Computed values

1. Ga3Te2Se, Bi substituting for Se (site 1 of 2) in a sheet, 25% Bi: DFT-PBEsol (remark: doubtful) work function φ 4.92 eV
2. TaGe2 (P6222), (0001) surface, 9.0 Å film: DFT-r2SCAN work function φ 4.38 eV
3. OTi, slab model of the (11-20) surface, film thickness ~8 Å: DFT-PBEsol work function φ 3.82 eV
4. Au3CuSn4 (C2/m), (100) surface, 16.1 Å film: DFT-PBEsol work function φ 4.61 eV
5. BaTe6Zr (#38), ultrathin sheet, thickness of 2 layers: vdW-DF-C09 (remark: doubtful) work function φ 4.58 eV
6. GaIn2(010) surface (#69), t_film = 11.9 Å: DFT-PBEsol work function φ 3.98 eV
7. Ni2In3 (P-3m1), (0001) surface, 15.7 Å film: DFT (LDA) work function φ 4.49 eV
8. Mn3Ir, (0001) film, about 8 Å thick: DFT (LDA) work function φ 5.33 eV
9. AgAlCu(100) surface (#107), t_film = 14.2 Å: DFT-r2SCAN work function φ 4.09 eV
10. Cu2Ni, slab model of the (111) surface, around 13 angstroms thick, outermost copper swapped out for tantalum: RPBE work function φ 3.18 eV
11. ω-Zr(0001) surface, t_film = 14.5 Å: DFT-PBEsol work function φ 3.49 eV; vs experimental value: Zr (hcp, P63/mmc): work function = 4.1 eV (298.15 K)
12. NiSi (Pmmn), (010) surface, 14.7 Å film: DFT (LDA) work function φ 5.05 eV; vs experimental value: NiSi (Pnma): work function = 4.82 eV
13. hexagonal close-packed Pb(10-10) surface, t_film = 9.0 Å: DFT-PBEsol work function φ 3.87 eV; vs experimental value: Pb (Fm-3m): work function = 4.14 eV (photoelectric)
14. WTi3C4 (R-3m), (11-20) surface, 4.6 Å film: DFT-PBE work function φ 4.12 eV
15. Bi2Ca(001) surface (#63), t_film = 9.0 Å: DFT-PBEsol work function φ 3.61 eV
16. D023 Al3Zr(100) surface, t_film = 4.0 Å: r2SCAN+D3(BJ) work function φ 3.98 eV; vs experimental value: Al3Zr (phase not stated): work function = 3.31 eV (1400 K, approximate)
17. InN2Sc(010) surface (#12), t_film = 8.0 Å: DFT (LDA) work function φ 4.51 eV
18. CoNiCu2 (I-4m2), (100) surface, 7.1 Å film: DFT-PBEsol work function φ 4.82 eV
19. Pd, slab model of the (111) surface, around 13 angstroms thick, outermost palladium swapped out for platinum: DFT-PBE work function φ 5.74 eV
20. fluorite-type CoSi2(111) surface (#225), t_film = 12.3 Å: WC work function φ 4.98 eV; vs experimental value: CoSi2 (Fm-3m): work function = 4.77 eV (photoemission in ultrahigh vacuum)
21. CuAl5 (Cmmm), (100) surface, 7.9 Å film: DFT-PBE work function φ 4.39 eV
22. HfSeTe (P3m1), sheet, 1 layer: DFT (LDA) work function φ 5.02 eV
23. HfSe6VZr, ultrathin sheet: DFT-PBEsol work function φ 5.54 eV
24. N3NbTi2(001) surface (#139), t_film = 19.2 Å: DFT-PBE work function φ 3.25 eV
25. CNb2S2, P dopant on a S site (PS) in a sheet, doped with 25% phosphorus: DFT-r2SCAN (remark: doubtful) work function φ 6.07 eV
26. C, substitutional P (PC) in a sheet, doped with 2.08% phosphorus: rSCAN (remark: doubtful) work function φ 4.36 eV
27. FeSb2, slab model of the (010) surface, around 13 angstroms thick, outermost antimony swapped out for tin: DFT (LDA) (remark: doubtful) work function φ 4.07 eV
28. W5Mo (Cmmm), (010) surface, 6.7 Å film: DFT-PBEsol work function φ 4.93 eV
29. CsCl-type AuY(110) surface, t_film = 12.7 Å: DFT-PBE work function φ 3.30 eV
30. NbMo2, (10-10) film, about 12 Å thick ({211} on the underlying cubic axes): DFT-r2SCAN work function φ 3.94 eV
31. GeSb2Te4 (#160), ultrathin sheet, thickness of 2 layers: rVV10 (remark: doubtful) work function φ 5.35 eV
32. MoSi6W2(100) surface (#12), t_film = 3.9 Å: DFT-PBEsol work function φ 4.76 eV